palmierite (K2PbS2O8); WC; calculated Eg: 4.42 eV
Ge2SiN4 (space group Fd-3m); r2SCAN (remark: without LO-TO splitting); top zone-centre optical mode: 882 cm-1
Mg3BN3 (space group P4/mmm), +1% uniaxial strain along [001]; PET-OMAD-S (machine-learned potential); minimum optical phonon frequency ω_min at the Γ point (imaginary modes negative): 165.4 cm-1
tetragonal SrAuIn2Ge (space group #107), uniaxial strain ∥ [110]: +1%; HSE06; DOS near EF (about ±0.2 eV): 0.221 states/eV per atom; energy difference ΔE with respect to the unstrained lattice: 0.549 meV per atom; stress along the uniaxial loading direction (positive for tension): 0.736 GPa
trigonal Ba3SSe2 (space group #164); PBEsol; orientationally averaged effective hole mass (harmonic average): 0.495 m_0; GH: 23.74 GPa; polycrystalline Young's modulus (Hill): 60.01 GPa; elastic stiffness c11: 72.09 GPa; elastic stiffness c12: 23.38 GPa
tetragonal Pd2AuIn (space group #123); PBEsol; E_f: -0.45 eV per atom
orthorhombic LaZnGa (space group #44); PET-MAD-S 1.6 (machine-learned potential); cell volume per atom: 22.7 Å^3/atom
beta-cristobalite silicon dioxide (space group #122); LDA; calculated direct band gap: 5.679 eV [expt.: SiO2 (P42/mnm): optical gap = 8.75 eV (single crystal, 290 K, optical absorption threshold)]